First-principles data

CuIn3P2S2 in #115, Bi_S defect, on 1 of 8 sublattice sites by r2SCAN meta-GGA -> lattice parameter along the a axis 4.107 Å, lattice parameter c 11.42 Å, mean dopant-site bond length (CN = 4) 2.748 Å, relative change in volume per atom 2.687 %
FeVO4-IV by r2SCAN+rVV10 (remark: not the ground state) -> theoretical largest eigenvalue gap in the neighborhood of the Fermi level 0.852 eV, theoretical energy separation between the highest filled and lowest empty states 0.852 eV; vs lab value: FeVO4 (P-1): optical gap 2.1 eV
HfFePd6 in #194, v_Pd^{0} defect (site 1 of 2), 32-atom supercell by r2SCAN meta-GGA -> density of electronic states g(E) within roughly 0.4 eV on either side of the Fermi level 0.457 states/eV per atom, spin polarisation near the Fermi level -26.63 %, total spin moment per cell 16.94 μ_B, largest local magnetic moment (spin contribution) 3.681 μ_B
paramontroseite VO2 by r2SCAN meta-GGA -> lattice parameter along the a axis 9.288 Å, lattice parameter b 2.835 Å, lattice parameter c 4.807 Å; vs lab value: a = 9.446 Å (quoted from Muller and Joubert, on the paper's own axes)
TiSi6C7 in Imm2 by r2SCAN meta-GGA -> lattice parameter along the a axis 3.105 Å, lattice parameter b 21.96 Å, lattice parameter c 4.400 Å
LaYAu2Ge2 in #44 by HSE12s -> density of electronic states g(E) within roughly 0.4 eV on either side of the Fermi level 0.355 states/eV per atom
NbSi3C4 in #6, F_i^{0} defect, relative to the pure elements, supercell of 32 atoms by r2SCAN meta-GGA -> E_form -0.27 eV
TaNb2W8 in #12, (001)-oriented surface, 13.7 Å thick layer by PET-OMat-S (machine-learned potential) -> specific surface energy 3.25 J/m^2
Co3Si in #59 by HSEsol -> density of electronic states g(E) within roughly 0.2 eV on either side of the Fermi level 0.212 states/eV per atom, spin polarisation near the Fermi level 14.50 %, largest local magnetic moment (spin contribution) 1.809 μ_B
Zn3Cd3S2SeTe3 in #8 by LDA+U (remark: doubtful: it includes the strain energy of another functional's geometry) -> alloy formation enthalpy from the Cm parent compounds Cd6S2SeTe3 and Zn6S2SeTe3 1.583 meV/atom
CsClF in #139 by r2SCAN meta-GGA -> theoretical direct gap Eg,dir 3.572 eV
CaZn2 in P63/mmc, neutral Zn vacancy (6-fold site), 36-atom cell by vdW-DF3-opt1 -> density of electronic states g(E) within roughly 0.4 eV on either side of the Fermi level 0.500 states/eV per atom